compound, symmetry, system, method, remark, result, measured
trigonal CsKTiF6, P312, on the lattice of CsKZrF6, PBEsol, -, static dielectric constant ε0 7.8, -
monoclinic ordered YSi0.25Ge0.75, Cm, -, PBEsol, -, cell volume per atom 21.8 Å^3/atom, -
hexagonal Zr4B2SbS, P-6m2, -, SevenNet-0 (machine-learned potential), -, bulk modulus 125 GPa, -
SnCdS2, P3m1, on the lattice of SnHgS2, LDA, doubtful: it relaxed to a cell whose proportions differ from the given one's by over 8%; without LO-TO splitting, highest Γ-point phonon frequency 326 cm-1, -
PbGeSi, C2/m, -, r2SCAN, without LO-TO splitting, highest Γ-point phonon frequency 411 cm-1, -
orthorhombic ordered TiSi0.5Ge1.5, Amm2, on the lattice of Mo2SiGe3, HISS+SOC, -, density of states within about 0.2 eV of the Fermi energy 0.541 states/eV per atom, -
cubic NbRuRhGa, F-43m, -, HISS, -, calculated band-gap energy 0.00 eV, -
tetragonal TiSnO4, I-4m2, +4.5% biaxial strain in the (001) plane, HSE06, -, calculated band-gap energy 3.67 eV, -
trigonal Co2Sn3, P-3m1, -, LDA, without LO-TO splitting, highest Γ-point phonon frequency 225 cm-1, -
monoclinic CaNbSbO6, Cm, -, r2SCAN, -, ω_max(Γ) of the simulation cell 853.9 cm-1; alloy formation enthalpy from the C2/m parent compounds CaNb2O6 and CaSb2O6 20.73 meV per atom, -
cubic ZrAuIn, F-43m, on the lattice of TiAuIn, WC, -, calculated band-gap energy 0.51 eV, -
tetragonal HfSc3Ta4Ga4, I4mm, -, PBEsol, -, ΔEf -0.38 eV atom⁻¹, -
tetragonal Y3Ru2Cd, P4/mmm, -, PBEsol, -, density of states within about 0.2 eV of the Fermi energy 0.652 states/eV per atom; VRH shear modulus G 34.91 GPa; Young's modulus (Voigt–Reuss–Hill average) 92.52 GPa; C11 160.5 GPa; C12 64.44 GPa; C13 62.81 GPa, -
tetragonal AgCu5, P4/mmm, -, PET-OMAD-S (machine-learned potential), -, bulk modulus 145 GPa, -
orthorhombic InGa2AlAs4, Amm2, -3% uniaxial strain along [100], HSE06, -, distance from Ga to its farthest first-shell neighbor 2.508 Å; mean transverse normal strain 0.700 %, -
SrLiAs, P63/mmc, -, r2SCAN, -, cell volume per atom 23.8 Å^3/atom, "SrLiAs (Pnma): volume 23.13 Å³/atom (295 K, diffraction)"
cubic TiTaW2, F-43m, -, HSE06, -, ΔEf 0.01 eV atom⁻¹, -
monoclinic Sb2Ti4O11, C2/m, -, HSE06, without LO-TO splitting, highest Γ-point phonon frequency 947 cm-1, -
orthorhombic TaW5, Cmmm, "-3.6% uniaxial strain along [001], other dimensions held", PBEsol, -, lowest zone-center optical phonon frequency (negative if imaginary) 155.7 cm-1, -
Pt2AuAl, P4/mmm, -, optPBE-vdW, -, density of states within about 0.2 eV of the Fermi energy 0.157 states/eV per atom, -
orthorhombic TiWP, Pmmn, -, PBEsol, without LO-TO splitting, highest Γ-point phonon frequency 400 cm-1, -
PbMg2H6, P4/mmm, -, vdW-DF-C09, without LO-TO splitting, highest Γ-point phonon frequency 1670 cm-1, -
rhombohedral RbZn2BO3Cl2, R32, at 1.5 GPa, HSE06, -, calculated minimum direct band gap 6.033 eV, -
BaBiAsO6, P312, -, r2SCAN, -, me* 0.50 m_e, -